C16 Zr2Ni: calculated and measured properties

C44
- calculated, DFT (PBE): 23.5 GPa
- calculated, RPBE: 21.2 GPa
- calculated, revTPSS: 30.4 GPa
- calculated, r2SCAN meta-GGA: 24.2 GPa
- calculated, rVV10: 24.1 GPa
- calculated, vdW-DF3-opt2: 26.2 GPa
- calculated, DFT-LDA: 30.6 GPa
- calculated, DFT (PBEsol): 28.2 GPa
- calculated, optB86b-vdW: 26.2 GPa
- calculated, BLYP: 18.3 GPa
- calculated, MS2: 30.4 GPa
- calculated, vdW-DF2: 18.6 GPa
- calculated, optB88-vdW: 23.8 GPa
- calculated, r²SCAN+rVV10: 25.4 GPa
- experiment: 24 GPa (CuAl2 (C16) type)

C11
- calculated, vdW-DF3-opt2: 172 GPa
- calculated, vdW-DF-cx: 176 GPa
- calculated, LAK: 147 GPa
- calculated, DFT (PBE): 160 GPa
- calculated, RPBE: 150 GPa
- calculated, r²SCAN+D4: 167 GPa
- calculated, BLYP: 147 GPa
- calculated, BEEF-vdW: 158 GPa
- calculated, r²SCAN+rVV10: 170 GPa
- calculated, r2SCAN meta-GGA: 165 GPa
- calculated, r²SCAN+D3: 172 GPa
- calculated, DFT (PBEsol): 178 GPa
- calculated, rVV10: 161 GPa
- calculated, DFT-LDA: 190 GPa
- experiment: 159 GPa (CuAl2 (C16) type)
- experiment: 154.77 GPa (single crystal, 293 K)

Lattice constant c
- calculated, r²SCAN+D4: 5.23 Å
- calculated, DFT-LDA: 5.076 Å
- calculated, DFT (PBE): 5.235 Å
- calculated, BLYP: 5.338 Å
- calculated, revTPSS: 5.165 Å
- calculated, vdW-DF-cx: 5.155 Å
- calculated, PBE0: 5.293 Å
- calculated, DFT (PBEsol): 5.138 Å
- calculated, MS2: 5.204 Å
- calculated, vdW-DF2: 5.383 Å
- calculated, HSEsol: 5.247 Å
- calculated, optB86b-vdW: 5.174 Å
- calculated, HSE06 hybrid DFT: 5.353 Å
- calculated, r2SCAN meta-GGA: 5.242 Å
- experiment: 5.241 Å
- experiment: 5.252 Å

Density
- calculated, r2SCAN meta-GGA: 7.29 g/cm³
- calculated, r²SCAN+rVV10: 7.36 g/cm³
- calculated, DFT (PBE): 7.235 g/cm³
- experiment: 7.234 g/cm³ (single crystal, 293 K)

Volume
- calculated, vdW-DF2: 19.61 Å³/atom
- calculated, vdW-DF-cx: 17.78 Å³/atom
- calculated, LAK: 19.35 Å³/atom
- calculated, BLYP: 19.13 Å³/atom
- calculated, DFT-LDA: 17.15 Å³/atom
- calculated, DFT (PBEsol): 17.69 Å³/atom
- calculated, PBE0: 18.25 Å³/atom
- calculated, r²SCAN+D3: 17.98 Å³/atom
- calculated, DFT (PBE): 18.45 Å³/atom
- calculated, PET-OMAD-S (machine-learned potential): 17.67 Å³/atom
- calculated, r2SCAN meta-GGA: 18.3 Å³/atom
- calculated, HSE06 hybrid DFT: 18.27 Å³/atom
- calculated, vdW-DF3-opt2: 17.94 Å³/atom
- calculated, PET-OMATPES (a learned potential that was trained on r²SCAN), at its own relaxed structure and not DFT's: 18.29 Å³/atom
- experiment: 18.32 Å³/atom (diffraction)

Superconducting temperature
- calculated, r2SCAN meta-GGA: 4.4 K
- calculated, r²SCAN, by McMillan's formula: 4.8 K
- calculated, anisotropic Eliashberg theory in r²SCAN: 4.6 K
- calculated, isotropic Eliashberg theory in r²SCAN: 4.4 K
- calculated, isotropic Eliashberg theory in PBEsol: 5 K
- calculated, anisotropic Eliashberg theory in PBEsol: 5.4 K
- calculated, r²SCAN, by Allen and Dynes formula: 5 K
- experiment: 1.52 K
- experiment: 1.6 K